First-principles data

## ZnAg<sub>2</sub>SiTeS<sub>3</sub> (110) (No. 8)
band alignment (HSE06, as a correction to r2SCAN+rVV10) results
remark: from the mean of two faces 0.7 eV apart; about 0.6 eV more on a face of like energy
VBM offset below the O₂/H₂O redox level at pH 7 (HSE06): 0.39 eV

## InScS<sub>3</sub> (No. 36)
r²SCAN results
ρ: 3.53 g/cm³
decomposition energy ΔE<sub>d</sub> (compound minus competing phases): 45 meV/atom
cohesive energy: 4.48 eV/atom

## Mn<sub>4</sub>SiP (114) (No. 62), slab: large
RPBE results
ΔE_H (RPBE): -0.84 eV
ΔE_N (RPBE): -1.39 eV
RPBE adsorption energy difference E<sub>ads</sub>(H) − E<sub>ads</sub>(N): 0.548 eV

## AlKSe<sub>2</sub> (No. 140)
r²SCAN results
mean atomic volume: 26.2 A^3/atom

## AlZn<sub>2</sub>CuTe<sub>4</sub> (No. 121)
HSE06+D3 results
formation enthalpy: -0.47 eV/atom

## Mg<sub>4</sub>Sb<sub>2</sub>O<sub>9</sub> (11-22) (No. 165)
r2SCAN+rVV10 results
remark: may be polar
surface energy σ: 2.20 J/m2

## Ti<sub>5</sub>CN<sub>4</sub> (No. 166)
r2SCAN+rVV10 results
compression modulus: 294 GPa

## scheelite hafnium germanate, start: r²SCAN
G0W0@r2SCAN results
minimum direct band gap E<sub>g</sub> (G0W0 on r2SCAN): 6.97 eV
direct QP gap minus fundamental QP gap (G_0W_0 from r2SCAN): 0.11 eV

## In3Te2S2 (C2/m)
r2SCAN+rVV10 results
formation enthalpy: -0.52 eV/atom

## monoclinic Sn<sub>5</sub>Cu<sub>6</sub>
r2SCAN+rVV10 results
compression modulus: 99 GPa
experiment: bulk modulus = 84.4 GPa (ultrasonic pulse-echo)

## Al<sub>2</sub>AuTm (132) (No. 63)
r²SCAN results
electron work function: 4.12 eV

## Zn<sub>5</sub>Fe<sub>2</sub> (No. 156)
r²SCAN results
magnetic moment: 0.72 Bohr magnetons per atom

## CdBeGe<sub>2</sub>P<sub>4</sub> (No. 82)
r²SCAN results
remark: no self-trapped carrier was found
stabilisation energy of the self-trapped hole relative to the delocalised hole: 0.00 eV

## Al<sub>2</sub>Zn<sub>2</sub>O<sub>5</sub> (01-12) (No. 160)
r²SCAN results
remark: may be polar
surface energy σ: 1.36 J/m2

## ordered Hf<sub>0.5</sub>Ti<sub>0.5</sub>O<sub>2</sub> (No. 13)
r2SCAN+rVV10 results
calculated bandgap energy: 3.52 eV
experiment: Hf0.5Ti0.5O2 (orthorhombic, Pbcn): optical gap = 3.42 eV (film, as deposited, indirect allowed transition, XPS Hf:Ti 0.48:0.52, optical absorption)

## AlTaHfC (No. 187)
DFT-LDA results
formation enthalpy: -0.68 eV/atom

## AuPd<sub>4</sub>Mg (131) (No. 65)
RPBE results
ΔE_C (RPBE): 2.43 eV

## NaCa<sub>2</sub>Si<sub>3</sub>O<sub>9</sub>H (No. 2)
HSE results
bulk modulus calculated with the HSE06 hybrid functional: 88 GPa
G<sub>HSE06</sub>: 50 GPa
E (HSE06): 126 GPa

## In<sub>2</sub>ZnAg<sub>2</sub>S<sub>5</sub> (No. 8)
r²SCAN results
minimum swap energy ΔE<sub>swap</sub> over pairs of unlike atoms: 0.05 eV

## Zr<sub>4</sub>BN<sub>3</sub> (No. 63)
r²SCAN results
ρ: 6.97 g/cm³
decomposition energy ΔE<sub>d</sub> (compound minus competing phases): 40 meV/atom
cohesive energy: 7.06 eV/atom
density of states at the Fermi energy: 0.33 per eV per atom

## IrBaK (No. 164)
r²SCAN results
mean atomic volume: 47.4 A^3/atom

## Sn<sub>3</sub>LiSe<sub>4</sub> (105) (No. 139)
RPBE results
electron work function: 4.59 eV

## Mn<sub>3</sub>BaO<sub>6</sub> (No. 62)
r²SCAN results
formation enthalpy: -2.33 eV/atom

## Ag2Al2Se3S (C2)
HSE results
magnetic moment: 0.00 Bohr magnetons per atom

## stannite-type FeCu<sub>2</sub>GeSe<sub>4</sub>
r²SCAN results
magnetic moment: 0.00 Bohr magnetons per atom

## PbB<sub>2</sub>Se<sub>4</sub> (No. 14)
a fit to the RPA's screening (on r2SCAN's bands) results
inverse screening length μ: 1.19 Å⁻¹

## In<sub>2</sub>IrSr (No. 63)
GGA-PBEsol results
rigidity modulus: 30 GPa
E: 78 GPa

## Ga<sub>3</sub>Pd<sub>2</sub>Sr (No. 63)
r²SCAN results
mean atomic volume: 19.2 A^3/atom

## B-type dysprosium oxide, F in an interstitial position
r²SCAN results
remark: 4f moments left out
relaxation volume of one F interstitial: 5.5 Å^3
change in total magnetic moment of the cell on adding one F atom: 1 Bohr magnetons

## ordered MgSe<sub>0.2</sub>S<sub>0.8</sub> (No. 166)
HSE results
calculated min. direct gap: 3.89 eV

## HfSe2S (P21/m)
HSE results
remark: or more
largest principal hole effective mass (HSE06): 50 m_0

## Zr<sub>2</sub>NiTe<sub>4</sub> (No. 8)
r2SCAN+rVV10 results
mean atomic volume: 26.1 A^3/atom